Simulation summary

Q: What does rev-vdW-DF2 give for Sr2CuZnN (P4/mmm)?
A: The atomic volume is 22 A^3/atom.

In experiments on unstrained TiO (Fm-3m), the volume is 9.89 Å³/atom (diffraction).
Task: estimate the HSE06 result for TiO (P-62m) (+1.5% biaxial strain in the (0001) plane).
Answer: atomic volume 10 A^3/atom

Q: What does PET-OMAD-S (machine-learned potential) give for YCuOTe (P4/nmm)?
A: The K0 is 77 GPa.

Task: estimate the LDA result for Sn6S5Se (P-3m1).
Answer: heat of formation -0.5 eV per atom

Task: estimate the optB88-vdW result for Ti3MoWAl (I4/mmm).
Answer: average DOS within approximately ±0.4 eV of the Fermi level 1.020 states/eV per atom

Q: What does r²SCAN give for NbRu5 (Cmmm) (in the unit cell of NbNi5)?
A: The lowest zone-center optical phonon frequency (negative if imaginary) is 210.6 cm-1.

Experiment gives CdSe (P63mc) at ambient pressure a volume of 28.05 Å³/atom (diffraction).
Q: What does Stillinger-Weber (force field) give for wurtzite CdSe (P63mc) (under 4 GPa pressure)?
A: The atomic volume is 26 A^3/atom.

In experiments on unstrained CdCN2 (R-3m), the volume is 13.10 Å³/atom (diffraction).
Task: estimate the PBEsol result for CdCN2 (R-3m) (biaxially strained by -0.5% in the (0001) plane).
Answer: atomic volume 13 A^3/atom

Task: estimate the r²SCAN result for Zr8AgAuGa2 (P422).
Answer: atomic volume 21 A^3/atom

Task: estimate the r²SCAN result for In2Ga2NSb3 (P3m1) (remark: without LO-TO splitting).
Answer: highest-frequency Γ mode without LO–TO splitting 530 cm-1

Task: estimate the PBEsol result for KNa4F5 (R-3m).
Answer: elastic stiffness coefficient c33 77.94 GPa, elastic stiffness coefficient c44 31.99 GPa, Poisson's ratio (Hill) 0.243, vL (polycrystal) 5.386 km/s, S-wave velocity of the polycrystalline material 3.138 km/s and Debye temperature (elastic) 434.8 K

Task: estimate the r²SCAN result for BNbO4 (F-43m) (biaxially strained by +1% in the (001) plane).
Answer: strain energy Es 1.369 meV per atom and average in-plane normal stress (+ tensile, − compressive) 1.202 GPa

Task: estimate the r²SCAN result for Zr2InN (R-3m) (in the unit cell of Ti2InN).
Answer: lowest zone-center optical phonon frequency (negative if imaginary) 124.9 cm-1, ab-plane electron-phonon resistivity at 300 K 13.51 micro-ohm cm, ρc (phonon-limited, 300 K) 17.03 micro-ohm cm, electron-phonon coupling constant λ 0.271 and electron mean free path λ (300 K) 12.53 nm

Task: estimate the HSE06 result for Pb3PO4F3 (P1).
Answer: calculated electronic band gap 5.1 eV

Q: What does HSE06 give for Rb2ZrClBr5 (I4mm)?
A: The heat of formation is -1.9 eV per atom.

Task: estimate the HSE12 result for Sr2HgMoO6 (I4/m).
Answer: calculated direct band gap 3.324 eV

Task: estimate the AM05 result for Nb3Pd (P4/mmm).
Answer: calculated electronic band gap 0.0 eV

Q: What does PET-OMat-S (machine-learned potential) give for MgSn5 (Cmmm)?
A: The heat of formation is 0.0 eV per atom.

Q: What does SevenNet-l3i5 (machine-learned potential) give for Si3Ge2C (Imm2) (remark: doubtful: it relaxed to a cell whose proportions differ from the given one's by over 8%)?
A: The atomic volume is 17 A^3/atom.

Q: What does PET-OMat-S (machine-learned potential) give for MoAu3 (Pmmn)?
A: The Hill shear modulus is 43.52 GPa, the polycrystalline Young's modulus (Hill) is 120.2 GPa, the Poisson's ratio (Hill) is 0.381, the vL (polycrystal) is 3.701 km/s, the S-wave velocity of the polycrystalline material is 1.625 km/s and the Debye temperature (elastic) is 211.2 K.

Experiment gives AgAlSe2 (I-42d) a volume of 23.83 Å³/atom (diffraction).
Q: What does r²SCAN give for chalcopyrite AgAlSe2 (I-42d)?
A: The atomic volume is 25 A^3/atom.

Task: estimate the PBEsol result for CaB2ZrS3O3 (P1).
Answer: electron band mass 1.53 m_e

Task: estimate the HSE06 result for ScZrV2P2 (I4mm).
Answer: lowest zone-center optical phonon frequency (negative if imaginary) 178.0 cm-1

Q: What does HSE06 give for Na2Ga2Se3Te (C2) (in the unit cell of Ag2Ga2Se3Te)?
A: The calculated electronic band gap is 3.0 eV.

Task: estimate the PBEsol result for LaSbO4 (I41/a).
Answer: static εr 22

Q: What does PBEsol give for AlB2-type MgB2 (remark: without LO-TO splitting)?
A: The highest-frequency Γ mode without LO–TO splitting is 691 cm-1.

Q: What does PBEsol give for TiMo3Ga2C2 (P3m1)?
A: The atomic volume is 13 A^3/atom.

Q: What does PBEsol give for Ba2Ag5LaSe5S (Cm) (biaxially strained by +1% in the (010) plane) (remark: doubtful)?
A: The static εr is 16.

Task: estimate the PBEsol result for Ag2CdSiSe4 (Pmn21).
Answer: atomic volume 25 A^3/atom

Q: What does PBEsol give for CdAs2PbO6 (R3)?
A: The electron band mass is 1.16 m_e.

Q: What does PBEsol give for Zn2GeSiN4 (I-4)?
A: The K0 is 197 GPa.

Q: What does HSE06 give for CaMgRh2Ge2 (P-3m1)?
A: The heat of formation is -0.8 eV per atom.